Mo5VTi2N4 [Pmm2], neutral N monovacancy (v_N) (next to 5 Mo and 1 V), 24-atom cell by TPSS => mean density of states in a window of roughly ±0.4 eV centred on EF 0.582 states/eV per atom
AuSiAs [P1], neutral Si monovacancy (VSi), 36-atom cell, from the pure elements by BLYP (remark: doubtful: it includes the strain energy of another functional's geometry) => formation enthalpy 1.38 eV
InAlPSb [Cc], (010) surface, 12.7 Å film by hybrid DFT (HSE06) => electron affinity 3.84 eV
MnTa3Mg4N8 [R-3m], F incorporated on the N sublattice (FN) (next to 3 Mg and 3 Ta), 1 in 16 by DFT (PBEsol) (remark: doubtful: the cell isn't fully relaxed) => substitution energy 0.06 eV
NiPd3Sb8 [R-3], neutral Sb-on-Pd antisite (SbPd), 24-atom cell by r2SCAN+SOC => mean density of states in a window of roughly ±0.4 eV centred on EF 0.370 states/eV per atom
Sc2S2Se [Immm], (100) surface, 14.9 Å film by hybrid DFT (HSE06) => electron affinity 3.58 eV
Cs5CuBi2 [R-3m] by HSEsol => computed Eg (direct) 1.270 eV
YMn2Ge2 [I4/mmm] by HISS => mean density of states in a window of roughly ±0.4 eV centred on EF 0.223 states/eV per atom, near-EF spin polarization -27.47 %, largest local magnetic moment (spin contribution) 4.198 Bohr magnetons; vs expt.: ordered moment = 2.23 μB (for Mn, 2 K, neutron powder diffraction)
Al2Co5Ti3 [P4/mmm], (110)-oriented surface, 8.2 Å film by DFT (PBEsol) => surface energy γ 2.01 J/m²
HgSe (mercury selenide) [Pmmn], (100)-oriented surface, 4.3 Å film by DFT (LDA) (remark: doubtful: it includes the strain energy of another functional's geometry) => surface energy γ 0.25 J/m²
SnGe9Si2 [P-4m2], neutral F interstitial (F_i), 48-atom cell, from the pure elements by PET-MAD-S 1.6 (machine-learned potential) => formation enthalpy -2.10 eV
Pt6In8Si [R-3] by MACE-MPA-0 (machine-learned potential) => C44 38.39 GPa, Hill-averaged Poisson ratio 0.350, longitudinal acoustic velocity (polycrystalline average) 3.566 km s⁻¹, speed of sound (shear waves, polycrystal) 1.711 km s⁻¹, θD from the mean sound velocity 211.0 K
Ga4Tl4S6TeSe [Cm] by hybrid DFT (HSE06) (remark: doubtful: it relaxed to a cell whose proportions differ from the given one's by over 8%) => atomic volume 26.1 A^3/atom
Ti2IrRhNi2Al2 [P-4m2], neutral Ti-on-Al antisite, 32-atom cell by HISS => mean density of states in a window of roughly ±0.4 eV centred on EF 0.509 states/eV per atom
Ni3CoCa2As4 [P-4m2], neutral Ni interstitial (Ni_i), 30-atom cell by PBEsol+DMFT => largest screened d-shell local moment in the paramagnetic phase 0.552 Bohr magnetons, maximum equal-time d-shell moment 1.471 Bohr magnetons
Al5Zn [P2/m] by DFT (r2SCAN) => lattice parameter a 3.973 Å, b 4.022 Å, c lattice constant 6.218 Å, crystallographic density Dx 3.532 g cm⁻³, ⟨dNN⟩ 2.788 Å, mean bond length at the Zn site for 12-fold coordination 2.808 Å
Co4InO8 [F-43m] by PET-OMat-S (machine-learned potential) => atomic volume 10.8 A^3/atom
In2Zn2Mg2Sr [R-3m], (11-20)-oriented surface, 6.9 Å film by DFT (PBEsol) => E_vac − EF 3.77 eV
Al16Ir7Ti6 [Fm-3m] by DFT (PBEsol) => heat of formation -0.75 eV per atom
ZnAuNi2 [Pmmn], (100)-oriented surface, 6.4 Å film by DFT (PBEsol) => surface energy γ 1.62 J/m²
BiHgAs [R3m], (11-20)-oriented surface, 4.0 Å film by DFT (r2SCAN) (remark: doubtful: it includes the strain energy of another functional's geometry) => surface energy γ 0.32 J/m²
GaAuS2 [Ibam] by PET-OMat-S+D3(BJ) (machine-learned potential) => atomic volume 21.2 A^3/atom
Mg3Pd4Al2 [P-3m1] by rev-vdW-DF2 (remark: doubtful: it includes the strain energy of another functional's geometry) => heat of formation -0.61 eV per atom
Cu2NiCo3 [P-6m2], (11-20)-oriented surface, 6.2 Å film by DFT (r2SCAN) => surface energy γ 2.24 J/m²